Simulation summary

crystal	symmetry	system	functional	remark	result	experiment
AlF3	Pm-3m	-1.5% uniaxial strain along [001]	GGA-PBE	-	calculated direct band gap 8.581 eV	unstrained AlF3 (R-3c): band gap = 11.0 eV (approximate value)
D022 tantalum trialuminide	-	under 16 GPa pressure	SCAN	-	calculated VBM–CBM gap 0.0 eV	TaAl3 (I4/mmm) at ambient pressure: band gap = 0 eV (metallic, no gap)
Ga<sub>5</sub>InN<sub>6</sub>	Cm, #8	uniaxial strain ε = +3% along [001]	HSE06@PBE	-	calculated direct band gap 2.129 eV	-
NiPtCoFe	Pmmm, #47	uniaxial strain ε = +2% along [010]	GGA-PBEsol	-	V/N 12 Å3/atom	-
HP3-silicon(IV) sulfide	-	+1.5% equibiaxial strain in (001), other strain components zero	PBE+D3(BJ)	-	strain energy 1.752 meV atom⁻¹; direction-averaged in-plane stress σ<sub>ip</sub> (positive for tension) 0.864 GPa	-
Al<sub>2</sub>Cu<sub>3</sub>Ru<sub>3</sub>	R-3m, #166	-	LDA	-	N(E) within ~0.2 eV of E<sub>F</sub> 0.944 states/eV per atom; spin polarization near the Fermi level 16.29 %; maximum local spin moment 0.837 μB	-
ReNbS<sub>2</sub>Se<sub>2</sub>	P3m1, #156	-	MACE-MPA-0 (machine-learned potential)	doubtful: it includes the strain energy of another functional's geometry	formation enthalpy -0.5 eV atom⁻¹	-
disilicon dinitride oxide	Cmc2<sub>1</sub>, #36	-3% equibiaxial strain in (010), other strain components zero	PET-OMat-S (machine-learned potential)	without LO-TO splitting	maximum zone-center phonon frequency (no LO-TO splitting) 1078 cm^-1	-
AlGa<sub>3</sub>PAs<sub>3</sub>	Amm2, #38	uniaxial strain ε = +1.6% along [010]	LDA	-	V/N 22 Å3/atom	-
Co2GeSi	P21	+5.4% shear strain between [010] and [100]	MACE-MPA-0 (machine-learned potential)	-	strain energy 11.93 meV atom⁻¹; shearing stress (τ) 6.098 GPa	-
Co<sub>5</sub>Fe<sub>3</sub>	Pmm2, #25	uniaxial strain ε = -1.5% along [001]	GGA-PBE	-	V/N 11 Å3/atom	-
AlNaCs<sub>2</sub>Cl<sub>6</sub>	Fm-3m, #225	-	GGA-PBEsol	-	wavenumber of the lowest-lying optical phonon at the Brillouin zone centre (negative if imaginary) 51.83 cm^-1; mean electronic dielectric constant ε<sub>∞</sub> 2.944; n<sub>avg</sub> (long-wavelength limit, mean over directions) 1.716; birefringence Δn (n<sub>e</sub> − n<sub>o</sub>) 0.000	-
germanium(II) selenide	-	2D sheet	GGA-PBE	without LO-TO splitting	maximum zone-center phonon frequency (no LO-TO splitting) 232 cm^-1	-
wurtzite zinc monoselenide	-	-	GGA-PBEsol	doubtful	mean electronic dielectric constant ε<sub>∞</sub> 7.283	ZnSe (F-43m): electronic permittivity = 5.9
TiZr<sub>2</sub>Hf<sub>3</sub>N<sub>6</sub>	C2/m, #12	-	rSCAN	-	N(E) within ~0.4 eV of E<sub>F</sub> 0.330 states/eV per atom	-
NbTaNa<sub>2</sub>O<sub>6</sub>	R3, #146	uniaxial strain ε = -0.75% along [0001]	SevenNet-l3i5 (machine-learned potential)	-	V/N 12 Å3/atom	-
GeAl<sub>2</sub>	P-3m1, #164	-	GGA-PBE	-	V/N 17 Å3/atom	-
C15 V<sub>2</sub>Ta	Fd-3m, #227	uniaxial strain ε = +1.6% along [111]	GGA-PBEsol	-	V/N 15 Å3/atom	unstrained V2Ta (Fd-3m): volume = 15.29 Å³/atom (diffraction)
HgCd<sub>4</sub>S<sub>5</sub>	P6<sub>3</sub>mc, #186	-	PBE+D3	-	conduction-band effective mass 0.09 m₀	-
TiSr<sub>2</sub>N<sub>2</sub>Br<sub>2</sub>	I4/mmm, #139	-	PBE+rVV10L	-	V/N 20 Å3/atom	-
Al<sub>8</sub>As<sub>7</sub>Bi	Pmm2, #25	-	PET-OMat-S (machine-learned potential)	-	B<sub>0</sub> 62 GPa	-
Al<sub>2</sub>PAs	P-4m2, #115	-	r²SCAN	-	calculated direct band gap 1.798 eV	-
CaTi4P6O24	R-3	+0.75% uniaxial strain along [0001]	GGA-PBEsol	-	V/N 13 Å3/atom	-
rocksalt stannous telluride	-	-	r²SCAN	-	a-axis length 6.371 angstrom; ρ 6.327 g/cm³; mean nearest-neighbour distance 3.185 angstrom; distance from tin to the closest atom in its first coordination shell 3.185 angstrom; d<sub>max</sub> from Sn to its first coordination shell 3.185 angstrom	a = 6.313 Å (300 K), density = 6.445 g/cm³ (β, cubic)
KYTi2O6	Cm	on the lattice of KLaTi2O6	HSE	-	calculated direct band gap 4.217 eV	-
BC2N	P2221	-0.8% biaxial strain in the (010) plane	PBE0	-	calculated direct band gap 4.118 eV	-
NiCoSi	F-43m, #216	-	r²SCAN	doubtful	elastic stiffness coefficient c<sub>11</sub> 200.9 GPa; elastic stiffness coefficient c<sub>12</sub> 220.9 GPa; elastic stiffness coefficient c<sub>44</sub> -155.0 GPa	-
VTi<sub>2</sub>ZrS<sub>8</sub>	P2/m, #10	-	GGA-PBEsol	-	N(E) within ~0.4 eV of E<sub>F</sub> 0.348 states/eV per atom; spin polarization near the Fermi level 41.43 %; maximum local spin moment 0.716 μB	-
TaBiSr<sub>2</sub>O<sub>6</sub>	P2<sub>1</sub>/c, #14	-	r²SCAN	-	formation enthalpy -2.7 eV atom⁻¹	-
AlCl3	-	sheet, +3% biaxial strain in its plane	GGA-PBE	-	mean nearest-neighbour distance 2.370 angstrom; thickness t measured between outermost atomic centres 2.659 angstrom; distance from chlorine to the closest atom in its first coordination shell 2.370 angstrom; d<sub>max</sub> from Cl to its first coordination shell 2.370 angstrom	-
rutile-type tungsten(IV) oxide	-	-	TPSS	-	N(E) within ~0.2 eV of E<sub>F</sub> 0.268 states/eV per atom	-
NiPd<sub>4</sub>Pt<sub>3</sub>Si<sub>8</sub>	Pm, #6	under 6 GPa pressure	LDA	-	d<sub>max</sub> from Ni to its first coordination shell 2.441 angstrom; volume change -2.883 %	-